Simulation summary

| compound | symmetry | theory | result | measured |
|---|---|---|---|---|
| Y4Au2Zn | R-3m | r²SCAN | shear modulus G 30.9 GPa; E 80.7 GPa; transverse contraction ratio 0.31; crystallographic density D_x 7.62 g cm⁻³; B 69.3 GPa; A^U 0.19 | - |
| TmRuGa₃ | #221 | r²SCAN | plasma frequency 3.71 eV; v_F,rms 5.36 ×10⁵ m/s; interconnect figure of merit ρλ 20.4 ×10⁻¹⁶ Ω m² | - |
| Ba₃GaO₄F | #140 | r²SCAN | bulk elastic modulus 83 GPa | - |
| TiV2S6 | C2/m | r2SCAN+rVV10 | heat of formation -1.18 eV per atom | - |
| Ca₂H₃Br | #164 | r2SCAN shifted to the HSE06 gap | static refractive index n(0) 2.07; high-frequency dielectric constant 4.30; 589 nm refractive index 2.19; static electronic birefringence 0.097; birefringence Δn at 589 nm 0.165; direct optical absorption onset E_onset at 1 μm⁻¹ 2.85 eV | - |
| SrAg₂SiSe₂S₂ | #5 | r2SCAN + SOC | band gap E_g including spin-orbit coupling (r2SCAN) 0.88 eV | - |
| Cu5V2O10 | P21/c | r²SCAN | conduction-band effective mass 8.70 m0 | - |
| Mg₂PtGa₃ | #194 | r²SCAN | 450 nm reflectance 62 %; 550 nm reflectance 67 %; 633 nm reflectance 64 %; 650 nm reflectance 63 % | - |
| Ca₂ZnSn₂ | #12 | r²SCAN | interband part of Im ε(ω) at a photon energy of 0.5 eV 15; interband part of Im ε(ω) at a photon energy of 0.75 eV 18; interband part of Im ε(ω) at a photon energy of 1 eV 17; interband part of Im ε(ω) at a photon energy of 1.25 eV 16; interband part of Im ε(ω) at a photon energy of 1.5 eV 18; interband part of Im ε(ω) at a photon energy of 2 eV 26 | - |
| SmNiGa | #62 | r²SCAN | optical dielectric constant (real part, 633 nm) -0.69; imaginary part of the dielectric function at 633 nm 22 | - |
| K₂SnTe₃ | #64 | r2SCAN+rVV10 | mean atomic volume 35.7 Å³/atom | volume 36.01 Å³/atom (170 K, diffraction) |
| antiperovskite Mg₃SbN | - | r²SCAN | principal EFG component V_zz at the Mg site -3.87 ×10²¹ V/m²; quadrupole asymmetry parameter for magnesium 0.00; Mg quadrupolar coupling constant C_Q (absolute value) 18.6 MHz; position of the highest-frequency peak in the magnesium NQR spectrum 5.58 MHz; principal EFG component V_zz at the Sb site 0.00 ×10²¹ V/m²; principal EFG component V_zz at the N site 0.00 ×10²¹ V/m² | - |
| Tl₂H₂Te | #166 | r2SCAN+rVV10 | calculated energy gap 0.46 eV | - |
| KAg2SnF8 | P2/m | r²SCAN | net spin moment 0.00 μB/atom | - |
| Y₃PdPt₂InSn₂ | #38 | r²SCAN | PDOS(E_F) of yttrium 4d orbitals per eV per atom of Y 0.45; PDOS(E_F) of palladium 4d orbitals per eV per atom of Pd 0.13; PDOS(E_F) of platinum 5d orbitals per eV per atom of Pt 0.15; PDOS(E_F) of indium 5s orbitals per eV per atom of In 0.027; PDOS(E_F) of indium 5p orbitals per eV per atom of In 0.28; PDOS(E_F) of tin 5s orbitals per eV per atom of Sn 0.029 | - |
| PbMgMn2F8 | Cmmm | r2SCAN+U | average partial charge on lead by Bader partitioning 1.62 e; average partial charge on magnesium by Bader partitioning 1.80 e; average partial charge on manganese by Bader partitioning 1.66 e; average partial charge on fluorine by Bader partitioning -0.84 e | - |
| NbW5Mo4 | P4/mmm | r²SCAN | interband part of Im ε(ω) at a photon energy of 3 eV 23; interband part of Im ε(ω) at a photon energy of 5 eV 26 | - |
| Y₄RhAg₃ | #123 | r²SCAN | unscreened Drude plasma frequency ħω_p 4.95 eV; minimum unscreened plasma energy over polarizations 4.82 eV; lowest plasmon energy ħω_pl 11.60 eV; quasi-static Q_LSPR (−ε_1/ε_2) at 633 nm 0.49; α_s (opaque sample) 39 %; T_lum (film thickness 10 nm) 51 % | - |
| Ti₁₀NiSnSb₄ | #97 | r²SCAN | interband part of Im ε(ω) at a photon energy of 0.5 eV 73; interband part of Im ε(ω) at a photon energy of 0.75 eV 50; interband part of Im ε(ω) at a photon energy of 1 eV 37; interband part of Im ε(ω) at a photon energy of 1.25 eV 31; interband part of Im ε(ω) at a photon energy of 1.5 eV 19; interband part of Im ε(ω) at a photon energy of 2 eV 14 | - |
| MgNbVO₆ | #102 | r²SCAN | average partial charge on magnesium by Bader partitioning 1.77 e; average partial charge on niobium by Bader partitioning 2.89 e; average partial charge on vanadium by Bader partitioning 2.42 e; average partial charge on oxygen by Bader partitioning -1.18 e | - |
| Y₂PtGe₆ | #64 | r²SCAN | number of electrons in occupied 4d states per Y atom 2.1; normalized first moment of the occupied Y 4d projected density of states about E_F -2.91 eV; number of electrons in occupied 5d states per Pt atom 8.9; normalized first moment of the occupied Pt 5d projected density of states about E_F -4.41 eV; number of electrons in occupied 4s states per Ge atom 1.4; normalized first moment of the occupied Ge 4s projected density of states about E_F -9.04 eV | - |
| CuPdZr₂F₁₁ | #12 | r²SCAN | μ_0M 0.11 T; degree of spin polarisation at the Fermi energy -100 % | - |
| LaIr4Si2 | P42/mnm | r²SCAN | average interband contribution to Im(ε) in the 800–2500 nm range 21 | - |
| ZrNiPdZn | #216 | r²SCAN | unscreened Drude plasma frequency ħω_p 4.97 eV; lowest plasmon energy ħω_pl 8.70 eV; α_s (opaque sample) 41 %; T_lum (film thickness 10 nm) 30 %; average interband contribution to Im(ε) in the 800–2500 nm range 33 | - |
| KCaAsI₆ | #149 | r2SCAN+rVV10 | hull distance 53 meV atom⁻¹; E_coh per atom 2.69 eV per atom; crystallographic density D_x 4.01 g cm⁻³; DFT+SOC formation energy -1.021 eV per atom | - |
| Rb2Al2SnSi | P4mm | r²SCAN | average interband contribution to Im(ε) in the 800–2500 nm range 4.2 | - |
| BiP5 | P21/m | r²SCAN | number of electrons in occupied 6s states per Bi atom 1.9; normalized first moment of the occupied Bi 6s projected density of states about E_F -11.22 eV; number of electrons in occupied 6p states per Bi atom 2.5; normalized first moment of the occupied Bi 6p projected density of states about E_F -4.20 eV; number of electrons in occupied 3p states per P atom 3.4; normalized first moment of the occupied P 3p projected density of states about E_F -4.58 eV | - |
| EuTeO₄ | #3 | r²SCAN | μ_0M 0.78 T; degree of spin polarisation at the Fermi energy 100 % | - |
| Ag₂PO₄ | #2 | r²SCAN | average Bader volume per Ag atom 18.2 Å3; average Bader volume per P atom 2.9 Å3; average Bader volume per O atom 13.8 Å3 | - |
| Ni₉ZnSn₂ | #123 | r²SCAN | μ_0M 0.17 T; degree of spin polarisation at the Fermi energy -66 % | - |
| SrMg₆In₄ | #187 | r²SCAN | heat of formation -0.23 eV per atom | - |
| Li₄RhPdCd₂ | #115 | r²SCAN | principal EFG component V_zz at the Rh site -0.05 ×10²¹ V/m²; quadrupole asymmetry parameter for rhodium 0.00; principal EFG component V_zz at the Cd site 2.54 ×10²¹ V/m²; quadrupole asymmetry parameter for cadmium 0.76 | - |